| compound | symmetry | system | experiment | theory | volume per atom [Å3/atom] |
|---|---|---|---|---|---|
| monoclinic NbMoS₂Se₂ | Cm | - | - | rev-vdW-DF2 | 20 |
| tetragonal CuFeSe₂ | P4̄2m | +3% biaxial strain in the (001) plane | unstrained CuFeSe2 (P-42c): volume 21.12 Å³/atom (diffraction) | SevenNet-0 (machine-learned potential) | 22 |
| tetragonal SrPdO₂ | P4/mmm | - | - | PET-MAD-S 1.6 (machine-learned potential) | 14 |
| Ge-I | - | at 1.5 GPa | Ge (Fd-3m) at ambient pressure: volume 22.63 Å³/atom (298 K, diffraction) | r²SCAN+rVV10 | 22 |
| trigonal InGa₄AlAs₆ | P3m1 | - | - | PBE | 25 |
| hexagonal Zr₂Cr₃Ru | P6₃/mmc | - | - | PBE | 15 |
| WMoSi4 | Cmme | - | - | PBE | 14 |
| rhombohedral GaAlNAs | R3m | +0.75% biaxial strain in the (0001) plane | - | PET-OMAD-S (machine-learned potential) | 17 |